According to SevenNet-0 (machine-learned potential), A15 V3Sn [Pm-3n] has a volume of 15.3 Å³ per atom. In experiments on it, the volume is 14.99 Å³/atom (diffraction).
At the PBEsol level, tetragonal HgK2O2 [I4/mmm] shows a shear modulus (Hill average) of 15.88 GPa, a Young's modulus (Hill average) of 41.05 GPa, an elastic constant C11 of 44.82 GPa, an elastic constant C12 of 18.54 GPa and an elastic constant C13 of 21.97 GPa.
According to WC, cubic ordered Al0.25In0.75N [P-43m] has an electron effective mass of 0.07 electron masses.
At the r2SCAN level, YAuSn [P63mc] shows a formation energy of -0.93 eV per atom.
At the r2SCAN+SOC level, CdZnSe2 [P-4m2] (remark: doubtful: it includes the strain energy of another functional's geometry) shows a formation energy of -0.78 eV per atom.
At the PBEsol level, AlB2-type hafnium diboride shows a bulk modulus of 266 GPa. As measured, it has a bulk modulus of 222 GPa.
According to PBEsol, orthorhombic Ru2Ti [Cmmm] has a bulk modulus of 246 GPa.
At the PBEsol level, cubic ZrC (zirconium monocarbide) [Fm-3m] (on the lattice of TiC) shows an electron-phonon coupling constant λ of 0.124 and an electrons' mean free path at 300 K of 54.72 nm.
At the PBEsol level, cubic dimagnesium silicide (+2.4% uniaxial strain along [111]) shows a volume of 21.4 Å³ per atom. As measured, unstrained Mg2Si (Fm-3m) has a volume of 21.22 Å³/atom (diffraction).
At the PBEsol level, tetragonal ordered AlP0.5Sb0.5 [P-4m2] (+1.5% uniaxial strain along [001]) shows a volume of 24.6 Å³ per atom.
At the PBEsol level, ScInN2 [P-4m2] (+2.4% uniaxial strain along [001], other dimensions held) shows an energy relative to the unstrained cell of 4.032 meV/atom and a uniaxial stress, positive in tension of 3.951 GPa.
According to PBEsol, L12 ZrIr3 [Pm-3m] has a bulk modulus of 300 GPa.
According to BLYP, Na2ZnGe [F-43m] has a density of states within about 0.2 eV of the Fermi level of 0.113 states/eV per atom.
According to r2SCAN, hcp Zn [P63/mmc] (-2.4% biaxial strain in the (0001) plane) has a volume of 14.9 Å³ per atom. Experimentally, unstrained Zn (P63/mmc) has a volume of 15.21 Å³/atom (diffraction).
According to PBE, AlB2-type tantalum diboride [P6/mmm] (at 8 GPa) has a resistivity times mean free path, ρλ (in the basal plane) of 5.769 10⁻¹⁶ Ω m² and a resistivity times mean free path, ρλ (along c) of 5.583 10⁻¹⁶ Ω m².
According to PET-OMAD-S (machine-learned potential), aurostibite (gold diantimonide) (at 2 GPa) has a bulk modulus of 93 GPa.